{"formula": "PbCdH4", "sg": "P4/mmm", "xc": "PBE", "formation energy per atom [eV atom⁻¹]": 0.48}
{"formula": "Ti2MoAl", "sg": "Fm-3m", "xc": "PBE", "density of states N(E) averaged over approximately EF ± 0.2 eV [states/eV per atom]": 0.714, "Fermi velocity averaged over the Fermi surface [10⁵ m/s]": 3.094}
{"formula": "BaFCl", "sg": "P4/nmm", "case": "-1.5% equibiaxial strain in (100)", "xc": "PBEsol+D3", "cell volume per atom [Å³/atom]": 22.0, "experiment": "unstrained BaFCl (P4/nmm): volume 23.25 Å³/atom (diffraction)"}
{"formula": "ordered In0.5Ga0.25Al0.25As", "sg": "P-4m2", "xc": "PBE+D3", "formation energy per atom [eV atom⁻¹]": -0.31}